DFT results

formula, space group, theory, result, measured
HLa2N3Ti, Immm, r²SCAN, Ti–H nearest-neighbor distance 1.86 Å; Ti–N nearest-neighbor distance 1.99 Å; La–N nearest-neighbor distance 2.49 Å, -
Pd3Zn, I4/mmm, r²SCAN, shear modulus G 40.9 GPa; Young's modulus of elasticity 114 GPa; Poisson's ratio σ 0.39; ρ_calc 11 g/cm^3; bulk modulus 170 GPa; Ranganathan–Ostoja-Starzewski anisotropy index 2.3, -
La2MoO6, I-42m, GW (G0W0@r2SCAN), calculated direct band gap 6.05 eV; QP weight at the VBM 0.76; quasiparticle residue at the bottom of the conduction band 0.79; calculated band gap with SOC 5.81 eV; calculated min. direct gap (incl. SOC) 6.05 eV, "band gap = 3.65 eV (powder, absorption edge from reflection spectrum)"
1T-cobalt ditelluride, -, r2SCAN+rVV10, compression modulus 54 GPa, -